Calculated properties

compound; symmetry; functional; least direct gap by evGW0 [eV]; measured
Cl4 K2 Mg1; I4/mmm; evGW0 from r2SCAN; 8.94; -
TlAg23S8F8; P1; evGW0 from r2SCAN; 1.78; -
rhombohedral Bi₂Te₃; -; evGW0 from r2SCAN; 0.96; smallest direct gap = 0.18 eV
N2 Sr1 Ti1; P4/nmm; evGW0 from r2SCAN; 2.34; band gap = 1.63 eV (polycrystal, optical absorption edge)
layered perovskite NaLaTiO₄; -; evGW0 from r2SCAN; 5.44; -
TlBSe3; Cc; evGW0 from r2SCAN; 2.58; -
Cd1 Rb2 Se4 Si1; I4̄2m; evGW0 from r2SCAN; 4.24; -
corundum-type Mg₄Ta₂O₉; -; evGW0 from r2SCAN; 7.36; -
Ag3 As1 Se4; Pmn2₁; evGW0 from r2SCAN; 1.05; -
YAsTe; Pnma; evGW0 from r2SCAN; 0.65; -
Ge1 Li2 O4 Zn1; Pc; evGW0 from r2SCAN; 6.58; -
Ge1 In2 Mg1 N4; Pmn2₁; evGW0 from r2SCAN; 2.45; -
cubic spinel ZnGa₂O₄; -; evGW0 from r2SCAN; 5.52; -
Br1 N1 Zr1; Pmmn; evGW0 from r2SCAN; 3.33; -
Cs1 Hf2 O12 Sb3; R3̄c; evGW0 from r2SCAN; 6.20; -
chalcopyrite BeGeP₂; -; evGW0 from r2SCAN; 2.15; -
Ge1 S1 Se1; P2₁/c; evGW0 from r2SCAN; 3.84; -
zinc-blende GaAs; -; evGW0 from r2SCAN; 1.45; band gap = 1.4 eV (cubic, 298 K)